Calculated properties

1. MnRh [Pm-3m], (110) surface plane, 4.2 Å thick: SevenNet-0 (machine-learned potential) surface energy 1.71 J/m^2
2. Sn2Pb3Ge5 [R3m], Bi substitutional on Sn (Bi(Sn)) (site 1 of 2), 25% Bi doping: PBE+D3 density of states within about 0.4 eV of the Fermi energy 0.216 states/eV per atom
3. KLiTe [P4/nmm], Ni substituting for Li, under +1.5% of biaxial strain in the (001) plane, 1 in 8: SevenNet-l3i5 (machine-learned potential) ΔE_sub 2.22 eV
4. Zr2Ga [I4/mcm], Ge substitutional on Ga (Ge(Ga)), 25% Ge doping: r2SCAN meta-GGA cell parameter a 6.683 Å, c-axis length 5.441 Å, average bond length at the dopant site (10 nearest neighbors) 2.834 Å, atomic volume change ΔΩ/Ω0 -0.470 %
5. Cd7Ag [Fm-3m]: r2SCAN meta-GGA density of states within about 0.4 eV of the Fermi energy 0.350 states/eV per atom
6. MgZnSe2 [P63mc], (10-10) surface, 7.2 Å film: PBE0@PBE conduction band minimum below the vacuum level 3.45 eV
7. TiZrO4 [P-421m], (100) surface, 4.8 Å film: DFT (PBE) computed Eg^dir 3.575 eV [experiment: bulk TiZrO4 (alloy, Pbcn): band gap = 3.65 eV (diffuse reflectance at room temperature)]
8. AgMgZn [Cmcm]: r2SCAN meta-GGA (remark: doubtful: the cell and its end members may not have kept one structure) energy relative to the composition-weighted average of AgZn2 and AgMg2 in their P63/mmc forms -65.22 meV/atom
9. ReSTe [F-43m]: PET-MAD-S 1.6 (machine-learned potential) V/N 21.3 Å3/atom [experiment: volume = 21.19 Å³/atom (diffraction)]
10. ZrMo2N3 [Cmc21]: BLYP density of states within about 0.4 eV of the Fermi energy 0.318 states/eV per atom
11. Ge6TeSe5 [Cm], neutral vacant Ge site (Va(Ge)) (site 3 of 4), 36 atoms per supercell: DFT (PBEsol) avg. 1NN radial relaxation around the defect (+ outward, − inward) 0.062 Å, largest atomic shift in the host crystal 0.218 Å
12. In2Ga [Fmmm], (010) surface plane, 4.8 Å thick: DFT (PBEsol) mean nearest-neighbour distance 3.007 Å, slab thickness between the outermost nuclei 2.470 Å, min. internuclear distance 3.007 Å